Ra₂SrTeO₆ [I4/m] | DFT (PBEsol) | formation energy -2.4 eV/atom
wurtzite cadmium oxide | r2SCAN meta-GGA | density 6.56 g/cm³ | energy above competing phases 78 meV/atom | cohesive energy 3.13 eV/atom; vs experiment: CdO (Fm-3m): cohesive energy = 148 kcal/mol, or 3.21 eV per atom; CdO (cubic, Fm-3m): density = 8150 kg/m³ (298 K)
Te₁₁Cl₂ [C2] | r2SCAN+D3 | net magnetic moment 0.0 μB/atom
VCl₂·2H₂O [C2/m] | HSE06+D3 | calculated band gap 4.2 eV
BaHgO₂ [P6₃/mmc] | r2SCAN meta-GGA | volume 23 Å³/atom; vs experiment: BaHgO2 (P6322): volume = 20.59 Å³/atom (diffraction)
Y2O2BrCl [P4mm] | HSE06 hybrid DFT | calculated band gap 6.0 eV
ZrOTe [P2₁3] | HSE06 hybrid DFT | calculated least direct gap 2.38 eV
NaSmO₂ [Cccm] | HSE06 hybrid DFT (remark: 4f moments left out) | net magnetic moment 0.0 μB/atom